DFT results

At the EAM (force field) level, Co₆PtPd (space group Cm) shows a volume of 12.1 Å³ per atom.
At the PET-OMat-S (machine-learned potential) level, NiIr₂Cu₂₁ (space group P2/m) shows a lowest optical phonon at the zone centre (negative if imaginary) of 47.39 cm⁻¹.
According to DFT-LDA, Pd₂Pb (space group P6₃/mmc) (remark: doubtful: it includes the strain energy of another functional's geometry) has a formation energy of -0.18 eV per atom.
According to HSE, Ti₂FeN (space group R3̄m) has a volume of 12.3 Å³ per atom.
At the r²SCAN level, Ta₄VW₅ (space group P4/mmm) shows a volume of 16.3 Å³ per atom.
At the HSE level, CuGaSnSe4 (space group I-4) (+1% biaxial strain in the (001) plane) shows a volume of 25.7 Å³ per atom.
According to rVV10, CH₆F₆N₃Bi (space group R3̄m) (remark: without LO-TO splitting) has a highest zone-center phonon frequency of 3539 cm⁻¹.
In experiments on SnPb2Se3 (alloy, Fm-3m), the band gap is 0.1 eV (film, doped, 2 K, infrared Landau-level magneto-spectroscopy). According to r²SCAN, SnPb₂Se₃ (space group P3̄m1) has a computed smallest direct gap of 0.280 eV.